Calculated properties

- YSc₂N₃ in Cmcm: GGA-PBE (remark: without LO-TO splitting) highest zone-center phonon 596 cm-1
- Cu₃In₂AlO₆ in C2/m: MACE-MPA-0 (machine-learned potential) (remark: without LO-TO splitting) highest zone-center phonon 680 cm-1
- Li4AuCuSb2 in R3m, +1% biaxial strain in the (0001) plane: GGA-PBEsol (remark: without LO-TO splitting) highest zone-center phonon 386 cm-1
- InTaC₂ in P6₃mc: PET-OMAD-S (machine-learned potential) (remark: without LO-TO splitting) highest zone-center phonon 817 cm-1
- LiInTe₂ in P3m1: GGA-PBEsol (remark: without LO-TO splitting) highest zone-center phonon 373 cm-1
- HfTeF₂ in P4/mmm, (001) plane strained biaxially by +2%: WC (remark: without LO-TO splitting) highest zone-center phonon 356 cm-1
- ordered In₀.₅Ga₀.₅P in P-4m2, constrained to the InGaAs₂ lattice: PET-OMAD-S+D3(BJ) (machine-learned potential) (remark: without LO-TO splitting) highest zone-center phonon 299 cm-1 [experimental value: unstrained In0.5Ga0.5P (alloy, F-43m): highest zone-centre phonon = 372 cm⁻¹ (infrared transmission)]
- rock-salt TiN in Fm-3m: PET-OMat-S (machine-learned potential) (remark: without LO-TO splitting) highest zone-center phonon 486 cm-1